## Ba2LaNa3O6 (space group P4/mmm)
PBEsol results
E<sub>form</sub>: -1.85 eV atom⁻¹

## ScNiO3 (space group R3)
revTPSS results
remark: doubtful: it includes the strain energy of another functional's geometry
E<sub>form</sub>: -2.03 eV atom⁻¹

## Pt-Fe compound PtFe (space group R-3m)
PBEsol results
remark: not the ground state
E<sub>form</sub>: 0.01 eV atom⁻¹
experimental value: PtFe (P4/mmm): formation enthalpy -45.9 kJ/mol (give or take 0.02)

## CuSnAl (space group Fmmm)
r2SCAN+rVV10 results
remark: doubtful: it includes the strain energy of another functional's geometry
E<sub>form</sub>: 0.08 eV atom⁻¹

## Pt-Ga-Bi compound Pt<sub>6</sub>GaBi (space group P4/mmm)
PET-OMAD-S (machine-learned potential) results
E<sub>form</sub>: -0.25 eV atom⁻¹

## GeNb<sub>2</sub>O<sub>6</sub> (space group R3)
MACE-MPA-0 (machine-learned potential) results
E<sub>form</sub>: -2.39 eV atom⁻¹

## iridium molybdenum oxide IrMoO<sub>4</sub> (space group Cmmm)
PBE results
remark: not the ground state
E<sub>form</sub>: -1.31 eV atom⁻¹

## ordered Ba<sub>0.5</sub>Sr<sub>0.5</sub>TiO<sub>3</sub> (space group P4/mmm)
MACE-MPA-0 (machine-learned potential) results
E<sub>form</sub>: -3.25 eV atom⁻¹

## SrSiSb2 (space group P3m1)
SCAN results
remark: doubtful: it includes the strain energy of another functional's geometry
E<sub>form</sub>: 0.08 eV atom⁻¹

## scandium indium oxide ScIn<sub>3</sub>O<sub>6</sub> (space group R3)
LDA results
E<sub>form</sub>: -2.41 eV atom⁻¹

## GeSSe, 2D sheet
PBE results
E<sub>form</sub>: -0.15 eV atom⁻¹

## AsBInN (space group P3m1)
revTPSS results
remark: doubtful: it includes the strain energy of another functional's geometry
E<sub>form</sub>: 0.42 eV atom⁻¹

## GeLaLiP<sub>2</sub> (space group Pmmm)
SevenNet-0 (machine-learned potential) results
E<sub>form</sub>: -0.73 eV atom⁻¹

## ordered Ta<sub>0.5</sub>Nb<sub>0.5</sub>N (space group P3m1)
PBE results
E<sub>form</sub>: -0.76 eV atom⁻¹

## ordered ScIn<sub>0.5</sub>Ga<sub>0.5</sub>YN<sub>3</sub> (space group C2)
LDA results
remark: doubtful: it includes the strain energy of another functional's geometry
E<sub>form</sub>: -1.50 eV atom⁻¹

## ordered Mg<sub>0.25</sub>Zn<sub>0.75</sub>O (space group Amm2)
PBE results
E<sub>form</sub>: -1.73 eV atom⁻¹

## tin monophosphide (space group P-3m1)
PBEsol results
E<sub>form</sub>: -0.02 eV atom⁻¹

## zirconium germanate (space group I-4m2)
r2SCAN+rVV10 results
E<sub>form</sub>: -2.73 eV atom⁻¹

## Pb2HgI6 (space group P3m1)
PBE+D3(BJ) results
E<sub>form</sub>: -0.80 eV atom⁻¹

## rhombohedral AlBiO<sub>3</sub>
WC results
E<sub>form</sub>: -2.32 eV atom⁻¹

## vanadium nickel silicide VNiSi<sub>4</sub> (space group R-3m)
PBE results
E<sub>form</sub>: -0.20 eV atom⁻¹

## AsBiCd<sub>2</sub>S<sub>6</sub> (space group P-31m)
PET-OMat-S (machine-learned potential) results
E<sub>form</sub>: -0.19 eV atom⁻¹

## B<sub>5</sub>InN<sub>5</sub>P (space group P3m1)
PET-OMAD-S (machine-learned potential) results
remark: doubtful: it includes the strain energy of another functional's geometry
E<sub>form</sub>: -0.14 eV atom⁻¹

## C<sub>2</sub>Ge<sub>2</sub>HfSi<sub>3</sub> (space group P3m1)
LDA results
E<sub>form</sub>: 0.08 eV atom⁻¹

## palladium nickel germanide Pd<sub>5</sub>NiGe<sub>3</sub> (space group Amm2)
PBEsol results
E<sub>form</sub>: -0.54 eV atom⁻¹

## cobalt iron ruthenium oxide Co<sub>2</sub>Fe<sub>2</sub>Ru<sub>2</sub>O<sub>9</sub> (space group P-3c1)
PBE+U results
E<sub>form</sub>: -1.43 eV atom⁻¹

## Fe-Co-Ni compound Fe<sub>3</sub>Co<sub>2</sub>Ni (space group P4/mmm)
PBE results
E<sub>form</sub>: -0.01 eV atom⁻¹

## chromium orthovanadate (space group Imma)
PBE results
E<sub>form</sub>: -2.14 eV atom⁻¹

## hafnium nickel germanide HfNiGe (space group P4/nmm)
MACE-MPA-0 (machine-learned potential) results
E<sub>form</sub>: -0.69 eV atom⁻¹

## Ga4Se3S (space group P3m1)
optB88-vdW results
E<sub>form</sub>: -0.66 eV atom⁻¹

## copper zinc oxide CuZnO<sub>2</sub> (space group Cm)
PBE results
E<sub>form</sub>: -0.89 eV atom⁻¹

## scandium indium oxide ScInO<sub>3</sub> (space group R-3)
r2SCAN results
E<sub>form</sub>: -2.85 eV atom⁻¹